HfLi2RbCsSe4 in P2
functional: LDA
hole effective mass (harmonic mean over directions): 1.048 m_e

ordered AlP0.75As0.25 in I-42m, -1.2% uniaxial strain parallel to [001]
functional: GFN1-xTB (tight binding)
strain energy: 0.605 meV per atom
uniaxial stress σ (positive in tension): -0.734 GPa

Ge3Bi2SeTe5 in R3m
functional: optB88-vdW
electronic density of states near the Fermi level (within about 0.4 eV): 0.272 states/eV per atom

TiSn3S8 in R-3m
functional: GAM
remark: doubtful
hole effective mass (harmonic mean over directions): 1.734 m_e

In4N2PAs in R3m
functional: r²SCAN+SOC
computed energy gap: 0.00 eV

SnPdAg in Imm2
functional: PBEsol
K_0: 122 GPa

alpha-manganese monoselenide
functional: LDA
remark: not the ground state; without LO-TO splitting
highest Γ-point phonon frequency: 204 1/cm

hafnium disilicide in P6222, lattice parameters set to VSi2 values
functional: MACE-MPA-0 (machine-learned potential)
lowest ω_opt(Γ) (< 0 if imaginary): 69.77 1/cm

B19 WIr in Pmma, -1.5% biaxial strain in the (010) plane
functional: r²SCAN
volume: 14.6 Å^3/atom
measured: unstrained WIr (Pmma): volume 14.78 Å³/atom (diffraction)

Na2GeBr2Cl2 in Cmmm, +3% uniaxial strain along [010]
functional: AM05
volume: 28.2 Å^3/atom

iron(IV) fluoride in Cmmm, +1.5% uniaxial strain parallel to [100]
functional: LC-ωPBE
remark: not the ground state
computed energy gap: 8.24 eV

Cu4AuHf in F-43m, P = 4 GPa
functional: PBEsol
volume: 13.1 Å^3/atom

ordered CdS0.25Te0.75 in R3m
functional: PBEsol
remark: without LO-TO splitting
highest Γ-point phonon frequency: 264 1/cm

Ag2NiY3 in C2/m
functional: MACE-MPA-0 (machine-learned potential)
maximum zone-centre vibrational frequency of the computational cell: 140.9 1/cm

AlPtPd2 in P4/mmm
functional: r²SCAN
remark: without LO-TO splitting
highest Γ-point phonon frequency: 337 1/cm

Bi2Au2CaBa in P-3m1
functional: PET-MAD-S 1.6 (machine-learned potential)
lowest ω_opt(Γ) (< 0 if imaginary): 33.08 1/cm